DFT results

SrCu16In8B7HSe31 (P1)
functional: r2SCANh
calculated E_gap: 1.02 eV

InTeI (Pmn21)
functional: HSE
calculated E_gap: 2.31 eV

Zr6SiBr8Cl4 (P-1)
functional: r²SCAN
calculated E_gap: 0.11 eV

La2BiO2 (Cmce)
functional: HSE06 with spin-orbit coupling
calculated E_gap: 0.39 eV

TiTe2 (P-3c1)
functional: r2SCAN+rVV10
calculated E_gap: 0.00 eV
lab value: TiTe2 (P-3m1): band gap = 0 eV (metallic, no gap)

Cs2MgSi4Te8 (I-42m)
functional: HSE
calculated E_gap: 2.30 eV

K2ZnZrSeS3 (Cm)
functional: HSE
calculated E_gap: 1.97 eV

Ac2Si2Se7 (P2_1/c)
functional: HSE
calculated E_gap: 2.74 eV

K2Pd3S4 (Fmmm)
functional: HSE
calculated E_gap: 2.02 eV

As4S3 (P213)
functional: r2SCAN+rVV10
calculated E_gap: 2.30 eV

perovskite GdScO3
functional: HSE
calculated E_gap: 6.19 eV

Cs18Ti4O17 (P-1)
functional: HSE
calculated E_gap: 2.31 eV

BaCu2Al (R-3m)
functional: r²SCAN
calculated E_gap: 0.00 eV

Cu24Al7Sb (Pm-3m)
functional: LDA
calculated E_gap: 0.00 eV

Sr4Bi2O (I4/mmm)
functional: HSE
calculated E_gap: 1.44 eV

La2Zn2SbAsO2 (Pmma)
functional: HSE
calculated E_gap: 0.99 eV

ZnBeF4 (Pnma)
functional: HSE
calculated E_gap: 7.78 eV

CaAuSb (P6_3/mmc)
functional: r²SCAN
calculated E_gap: 0.00 eV

Bi7Se11 (P3m1)
functional: r2SCAN+rVV10
calculated E_gap: 0.00 eV

ordered MgSiAs1.5P0.5 (C2)
functional: G0W0 with spin-orbit coupling
calculated E_gap: 2.11 eV

Cs4Sn(SH)3(SeH)3 (R3c)
functional: HSE
calculated E_gap: 4.11 eV

TlIn2O3(OH)3 (Pmn21)
functional: HSE06+D3
calculated E_gap: 2.75 eV

Ba4IrO7 (Pc)
functional: HSE
calculated E_gap: 2.00 eV

Ca15Ge9O32 (P1)
functional: HSE
calculated E_gap: 3.71 eV